Simulation summary

According to PBEsol, CsCl-type ruthenium aluminide has an electrical resistivity at 300 K of 7 micro-ohm cm. Experimentally, it has a resistivity of 14.3 μΩ cm (polycrystal, 300 K, van der Pauw).
At the non-SCC DFTB (tight binding) level, wurtzite boron nitride (-1% biaxial strain in the (10-10) plane) shows an E(ε) − E(0) of 2.983 meV atom⁻¹ and a mean biaxial stress (tension positive) of -7.718 GPa.
At the MACE-MPA-0 (machine-learned potential) level, TiWRuAg (space group P4mm, #99) (remark: doubtful: it relaxed to a cell whose proportions differ from the given one's by over 8%) shows a compression modulus of 183 GPa.
According to PBEsol, VFeSb (space group F-43m) (at 4 GPa) has a lowest ω_opt(Γ) (< 0 if imaginary) of 233.2 1/cm, an average κ_L at room temperature of 27.40 W/(m K) and an average lattice thermal conductivity of the isotopically pure crystal at room temperature of 27.73 W/(m K). In the lab, VFeSb (half-Heusler, F-43m) at ambient pressure shows a thermal conductivity of 13 W/(m K) (298 K).
According to PBE+rVV10L, B11 TiAg (space group P4/nmm) (-1.5% biaxial strain in the (001) plane) (remark: doubtful) has an average v_F of 2.445 10⁵ m/s and an E(ε) − E(0) of 3.961 meV atom⁻¹.
According to r2SCAN, ZrVB2 (space group P4/mmm, #123) has a lowest ω_opt(Γ) (< 0 if imaginary) of 207.8 1/cm, a basal-plane resistivity due to electron-phonon scattering at room temperature of 10.92 micro-ohm cm, a phonon-induced electrical resistivity in the c direction at room temperature of 11.15 micro-ohm cm, an electron-phonon coupling constant λ of 0.391 and a 300 K electron mean free path of 9.061 nm.
At the PBE level, hcp sodium shows a DOS near E_F (about ±0.4 eV) of 0.463 states/eV per atom and an energy relative to bcc of -1.60 meV atom⁻¹.
According to LDA, WC-type tantalum nitride (remark: doubtful: it includes the strain energy of another functional's geometry) has a ΔE_f of -1.6 eV per atom. As measured, TaN (phase not stated) has a formation enthalpy of -243.3 kJ/mol (298 K).
According to PBEsol, InAlSb2 (space group P-4m2) has a ΔE_f of -0.1 eV per atom.
According to PBEsol, ScInGaN3 (space group P3m1, #156) (+1.5% biaxial strain in the (0001) plane) has a computed E_g of 1.5 eV.
At the PBE level, 211 MAX phase Nb2AlC shows a DOS near E_F (about ±0.2 eV) of 0.394 states/eV per atom.
According to PBE, Ba3PbSe4 (space group Pm-3m, #221) has a modulus of rigidity (Hill average) of 20.87 GPa, an E_VRH of 52.84 GPa, a Voigt-Reuss-Hill Poisson ratio ν_VRH of 0.266, a longitudinal wave velocity of the polycrystalline aggregate of 3.449 km/s, a polycrystalline shear wave velocity of 1.948 km/s and an elastic-constant Debye temperature T_D of 196.7 K.
According to PBEsol, BaPb2As2 (space group P-3m1, #164) has a lowest ω_opt(Γ) (< 0 if imaginary) of 50.32 1/cm.
At the PBEsol level, scandium oxide (space group P-3m1, #164) shows a volume per atom of 11 A^3/atom. Measurements on Sc2O3 (Ia-3) find a volume of 11.96 Å³/atom (diffraction).
According to SevenNet-0 (machine-learned potential), hexagonal close-packed lithium has a volume per atom of 20 A^3/atom. In experiments on it, the volume is 21.34 Å³/atom (78 K, diffraction).
At the vdW-DF-cx level, WSiC2 (space group P-4m2, #115) shows a DOS near E_F (about ±0.2 eV) of 0.484 states/eV per atom.
According to PBEsol, Nb2TiC3 (space group P-3m1) has a mass density of 7.004 g cm⁻³, an average nearest-neighbor distance of 2.194 Å, a cell length a of 3.115 Å, a c-axis length of 7.609 Å and a Nb-site bond length averaged over the 6 nearest neighbours of 2.213 Å.
At the PBEsol level, TiSiC2 (space group P3m1, #156) (-2% uniaxial strain along [0001]) shows a strain averaged over the two transverse directions of 0.575 %.
According to PET-OMat-S+D3(BJ) (machine-learned potential), InAl2SbAs2 (space group I-4m2) (remark: without LO-TO splitting) has a highest phonon wavenumber at q = 0 (without LO–TO splitting) of 352 1/cm.
At the r2SCAN level, Mg3ZnO4 (space group Pm-3m, #221) shows a computed E_g^dir of 4.316 eV.
At the GW (G0W0 from PBE) level, zinc-blende ZnTe (at 1.5 GPa) shows a computed E_g^dir of 2.430 eV. Experimentally, ZnTe (F-43m) at ambient pressure has a band gap of 2.26 eV.
According to PBEsol, CuPt (space group P4/mmm, #123) has a volume per atom of 13 A^3/atom.
At the HSE06+D3(BJ) level, wurtzite AlN (space group P63mc) (at 1.5 GPa) shows a computed E_g^dir of 5.609 eV. In the lab, AlN (wurtzite, P63mc) at ambient pressure shows a band gap of 6.2 eV (298 K).
At the MS2 level, YPbS2 (space group P4/mmm, #123) shows a DOS near E_F (about ±0.4 eV) of 0.443 states/eV per atom and an YS–PbS mixing energy (Fm-3m endmembers as reference) of 128.5 meV atom⁻¹.